Simulation summary

- orthorhombic Rb2PtC4N4 (space group Imma, #74): r²SCAN computed Eg 2.63 eV
- orthorhombic HgOHF (space group P212121, #19): r²SCAN volume per atom 12.8 Å3/atom; vs measured: volume = 12.59 Å³/atom (diffraction)
- C14 Be2V (space group P63/mmc, #194): r²SCAN ρ 3.94 g/cc, energy relative to the most stable decomposition products -49 meV/atom, cohesive energy (E_coh) 4.34 eV atom⁻¹, density of states at the Fermi energy 0.53 per eV per atom; vs measured: density = 3.8 g/cm³
- tetragonal Pt4SeS3 (space group P-4m2, #115): r²SCAN+rVV10 ΔHf -0.46 eV atom⁻¹
- orthorhombic Mg-In compound Mg5In3 (space group Fmmm, #69): phonons alone in r²SCAN, at 300 K electron λ_mfp (300 K, r2SCAN, any SOC correction applied) 14.5 nm, r2SCAN electron-phonon resistivity at 300 K, SOC-corrected where applicable 7.79 μΩ-cm
- (211)-oriented antiperovskite InNd3N surface (space group Pm-3m, #221): r²SCAN work function 2.72 eV
- orthorhombic Tb-Rh-In compound Tb2Rh4In3 (space group Cmce, #64): r²SCAN volume per atom 19.5 Å3/atom
- monoclinic Sn2Zn2As3P (space group C2, #5): HSE06 computed min. direct gap 0.97 eV
- tetragonal LaMn2Si2 (lanthanum manganese silicide) (space group I4/mmm, #139): r²SCAN, for the best-conducting or the mean polarisation (remark: above a zero of ε1 at 0.44 eV that is too damped to count) Epl of the lowest plasmon mode (best-conducting or average polarization) 14.80 eV
- orthorhombic Fe-Co-Sn compound FeCo2Sn3 (space group Pmma, #51): r²SCAN magnetic moment per atom 0.00 μ_B/atom
- trigonal In2Mg2SeS4 (space group P-3m1, #164): vdW-DF3-opt2 ρ 3.89 g/cc, energy relative to the most stable decomposition products 49 meV/atom
- cubic In3VO6 (indium vanadium oxide) (space group Ia-3, #206), gap: own, wavelength: 589, thickness: 30: r²SCAN+U with independent particles and r²SCAN+U's gap polarization-dependent absorption edge shift 0.00 eV, linear absorption coefficient at a wavelength of 589 nm 0.36 per μm, theoretical maximum solar cell efficiency for a film 30 nm thick 0.99 %, electronic contribution to the relative permittivity at the independent-particle level 4.55
- monoclinic Mg3SeS2 (space group C2/c, #15), temperature: 900, bands: hse06, carriers: holes, doping: 19: phonons at Γ and the response to a field (r²SCAN) zero-frequency dielectric constant ε(0) given to AMSET 15.8, effective polar-mode energy Epo 45 meV
- hexagonal Sc-Cu-Al compound ScCu3Al2 (space group P63/mmc, #194): anisotropic Eliashberg theory in r²SCAN anisotropic Eliashberg Tc with the r2SCAN functional (incl. SOC correction, if any) 0.0 K
- rhombohedral BaSn2P2 (barium tin phosphide) (space group R-3m, #166), temperature: 300: Boltzmann equation in PET-MAD, on a structure that the potential relaxed and DFT didn't mean phonon thermal conductivity κph at 300 K from the Peierls-Boltzmann equation with a learned interatomic potential 6.06 W/(m K), lattice contribution to the thermal conductivity at 300 K, maximum over all directions (Boltzmann transport, machine-learnt potential) 7.43 W/(m K), MLIP-BTE phonon thermal conductivity at 300 K, minimised over all directions 3.32 W/(m K), anisotropy factor κ_lat(max)/κ_lat(min) at T = 300 K from the BTE with MLIP force constants 2.24, mean phonon thermal conductivity κph at 300 K for isotopically pure material (Boltzmann transport, machine-learned force field) 6.58 W/(m K), mode-averaged relative phonon linewidth ⟨Γ/ω⟩ (MLFF + BTE, 300 K) 0.78 %
- monoclinic Sr3Al2P4 (strontium aluminum phosphide) (space group C2/c, #15): HSE06 computed min. direct gap 1.97 eV
- RbBe2(BO3)F2 (space group R32): HSE06 computed Eg 8.14 eV; vs measured: optical gap = 7.75 eV (UV absorption edge)
- rhombohedral Hf3ZrC2 (hafnium zirconium carbide) (space group R-3m, #166): r²SCAN shear modulus μ 67 GPa, Young's modulus E 172 GPa
- Al5La3O12 garnet: HSE06 ΔHf -3.31 eV atom⁻¹
- Cu3GaTe4 (space group Pmn21): r²SCAN+rVV10 ΔHf -0.18 eV atom⁻¹
- tetragonal Y5SiS4 (space group I4/m, #87): r²SCAN r2SCAN London penetration depth λL in the clean limit, including any SOC correction 46 nm, coherence length ξ of the defect-free superconductor from r2SCAN, with any correction for spin-orbit interaction 6568 nm, electron–phonon coupling constant times mean square phonon energy (r2SCAN, including any spin–orbit correction) 183 meV², logarithmic average phonon frequency ω_log in r2SCAN, including any spin-orbit correction 19.3 meV
- tetragonal Ru-Pt compound RuPt3 (space group P4/nmm, #129): r²SCAN magnetic moment per atom 0.00 μ_B/atom
- cubic Zr3TlC (zirconium thallium carbide) (space group Pm-3m, #221), spin-paired calculation: r²SCAN ρ 8.52 g/cc, cohesive energy (E_coh) 5.89 eV atom⁻¹, density of states at the Fermi energy 0.515 per eV per atom
- LuCoGe (space group Pnma): r²SCAN volume per atom 16.7 Å3/atom
- Ti4CN (space group Imma), (103) surface: r²SCAN work function 3.48 eV
- Tm10In3Sb3 (space group P-62m): r²SCAN+rVV10 compression modulus 72 GPa
- CaGeN2 (space group I-42d): r²SCANh optical permittivity ε_opt 4.95, frequency of the lowest Γ-point optical mode 145 1/cm, top of the phonon spectrum at Γ with the LO–TO correction applied 842 1/cm
- tetragonal ScNiIrSi3 (scandium nickel iridium silicide) (space group I4/mmm, #139): r²SCAN ρ 7.02 g/cc, energy relative to the most stable decomposition products 37 meV/atom, cohesive energy (E_coh) 5.75 eV atom⁻¹, density of states at the Fermi energy 0.34 per eV per atom
- 1T-ZrS2 (space group P-3m1): TASK computed TASK band gap indirectness (E_dir − Eg) 0.60 eV
- monoclinic BaSiO3 (space group P21/c, #14): r²SCAN shear modulus μ 35 GPa, Young's modulus E 90 GPa
- CuBeGaSe3 (space group I-42d): r²SCAN+rVV10 ΔHf -0.66 eV atom⁻¹
- AgZn2AlTe4 (space group I-42m): r²SCAN+rVV10 phonon thermal conductivity κph in the direction where it is highest, from the Boltzmann equation with r2SCAN at 300 K 4.65 W/(m K)